{"formula": "Ga₄GeS₄", "sg": "No. 205", "xc": "r²SCAN", "crystal density [g/cc]": 4.17, "energy relative to the most stable decomposition products [meV atom⁻¹]": 8, "crystal binding energy relative to isolated atoms [eV atom⁻¹]": 3.69}
{"formula": "SrPtSn", "sg": "No. 62", "xc": "r2SCAN+rVV10", "atomic volume [Å3/atom]": 24.0, "expt.": "volume = 23.97 Å³/atom (diffraction)"}
{"formula": "D023 ZrAl₃", "xc": "r²SCAN", "signed spin polarisation of the current (majority +, minority −) [%]": 0.00, "smallest principal plasma frequency [eV]": 3.52, "largest principal plasma frequency [eV]": 4.85, "ρ_0λ [10⁻¹⁶ Ω m²]": 19.3, "(ρλ)_min (best transport axis) [10⁻¹⁶ Ω m²]": 16.3, "ρ × λ (worst-case axis) [10⁻¹⁶ Ω m²]": 30.9}
{"formula": "CaHgSn₂P₄", "sg": "No. 82", "case": "(101) facet", "xc": "r2SCAN+rVV10", "remark": "perhaps lowered by a distortion", "γ_surf [J m⁻²]": 0.71}
{"formula": "perovskite BiInO₃", "sg": "No. 33", "xc": "r²SCAN", "largest eigenvalue of κ_lat (r2SCAN, phonon BTE, T = 300 K) [W/m·K]": 3.36}
{"formula": "alpha-Na2PtO3", "sg": "C2/c", "xc": "HSE06", "HSE06 hole complexity factor": 3.8, "smallest eigenvalue of the HSE06 hole effective mass tensor [mₑ]": 1.84, "maximum effective mass of holes over all directions with the HSE06 hybrid functional [mₑ]": 21.46, "minimum vertical separation between the two highest valence bands near the VBM (HSE06) [eV]": 0.00, "assured p-type complexity factor at the HSE06 level": 1.6, "assured valence-band density of states effective mass at the HSE06 level [mₑ]": 3.73}
{"formula": "Sc₈O₃N₂", "sg": "No. 166", "case": "treated as non-magnetic", "xc": "r²SCAN", "atomic volume [Å3/atom]": 14.1}
{"formula": "TlSc₃N₂", "sg": "No. 194", "case": "temperature: 300", "xc": "Boltzmann equation in the hybrid HSE06", "mean fractional phonon linewidth ⟨Γ/ω⟩ at T = 300 K from HSE06 [%]": 0.7, "κ_C/(κ_P + κ_C) at 300 K (phonon BTE, HSE06) [%]": 0.53}
{"formula": "delta-Ni₃Sb", "xc": "the Boltzmann equation for a metal (r2SCAN, scaled by Ziman's formula, with PBEsol's spin-orbit correction)", "phonon contribution to the resistivity at 77 K from Ziman's formula with the r2SCAN functional and any spin-orbit coupling (SOC) correction [micro-ohm cm]": 1.86}
{"formula": "LiNbO3-type ZnSnO3", "sg": "R3c", "xc": "TASK", "calculated smallest vertical gap minus fundamental gap at the TASK level [eV]": 0.00}
{"formula": "PrMg₂Rh", "sg": "No. 63", "xc": "r²SCAN", "relative spread of the superconducting gap over the Fermi surface (r2SCAN, with any SOC correction) [%]": 73, "London magnetic penetration depth of the defect-free crystal (r2SCAN plus any SOC correction) [nm]": 73, "intrinsic coherence length ξ_0 (r²SCAN, SOC-corrected where applicable) [nm]": 341, "electron–phonon coupling constant times mean square phonon energy [meV²]": 97, "r2SCAN logarithmically averaged phonon energy ħω_log, with the spin-orbit coupling correction if any [meV]": 10.5}
{"formula": "Ba₃Pd₄Sb₄", "sg": "No. 12", "xc": "r²SCAN", "formation enthalpy [eV atom⁻¹]": -0.96}
{"formula": "M-type GdTaO₄", "xc": "Boltzmann equation in r2SCAN", "r2SCAN BTE coherent share of κ_lat at 300 K [%]": 6.78, "⟨Γ/ω⟩ (phonon BTE, r2SCAN, 300 K) [%]": 2.23}
{"formula": "Zn₂InGaO₅", "sg": "No. 194", "xc": "r²SCAN", "bulk modulus B [GPa]": 173}
{"formula": "rock-salt PaC", "xc": "r²SCAN", "formation enthalpy [eV atom⁻¹]": -0.58}
{"formula": "Mn5OF11", "sg": "P1", "xc": "r2SCAN+U", "crystal density [g/cc]": 3.65, "energy relative to the most stable decomposition products [meV atom⁻¹]": 63}